Calculated properties

According to optB88-vdW, alpha-mercury(I) molybdate [C2/c] (+1.6% [001] uniaxial strain) has a computed band gap E_g of 1.58 eV.
At the DFT-PBE level, MnCoPtPd [Pmm2] (-1.5% uniaxial strain along [100], other dimensions held) shows a computed band gap E_g of 0.00 eV.
At the DFT-PBE level, ScYO₃ [R3̄c] (at p = 10 GPa) shows a computed band gap E_g of 3.49 eV. Experiment gives ScYO3 (phase not stated) a band gap of 5.8 eV (film, co-sputtered on Ge).
At the HSE06@PBE level, CdZnSi₂Se₆ [R3] shows a computed band gap E_g of 1.17 eV.
According to DFT-PBE, a sheet of WMoTe4 (-1% biaxial strain in its plane) has a computed band gap E_g of 0.00 eV.
According to DFT-PBEsol, LiNiOS [R3m] (at p = 8 GPa) has a computed band gap E_g of 0.00 eV.
According to GW (G₀W₀@PBEsol), WMoSe₄ [P6̄m2] ((0001) in-plane biaxial strain of +0.75%) has a computed band gap E_g of 1.14 eV. In experiments on Mo0.5W0.5Se2 (monolayer, P63/mmc), the optical gap is 1.57 eV (monolayer, 300 K, photoluminescence).
At the GW (G₀W₀@PBE) level, cubic strontium difluoride [Fm3̄m] shows a computed band gap E_g of 10.20 eV.
At the DFT (LDA) level, Ti₃Mo₃Co₇ [R3m] ((112̄0) in-plane biaxial strain of -0.75%) shows a computed band gap E_g of 0.00 eV.
According to DFT-PBE, GaAlAsSb [R3m] has a computed band gap E_g of 0.27 eV.
At the AM05 level, Si₄C₃ [R3̄m] shows a computed band gap E_g of 0.00 eV.
At the optB88-vdW level, BaSr₂Hf₃O₉ [P4/mmm] shows a computed band gap E_g of 3.67 eV.
At the GW (G₀W₀@PBE) level, KNaGa₂Te₄ [I422] shows a computed band gap E_g of 1.10 eV.
According to HSEsol, baddeleyite-type titania has a computed band gap E_g of 3.66 eV. In experiments on TiO2 (TiO2(B)), the band gap is 3.0 eV (n-type).
According to PBE+D3(BJ), TiVS₄ [P3̄m1] ((0001)-plane biaxial strain: -2.4%, cell clamped out of plane) has a computed band gap E_g of 0.00 eV.
According to BLYP, tin monocarbide [P6₃mc] has a computed band gap E_g of 1.00 eV.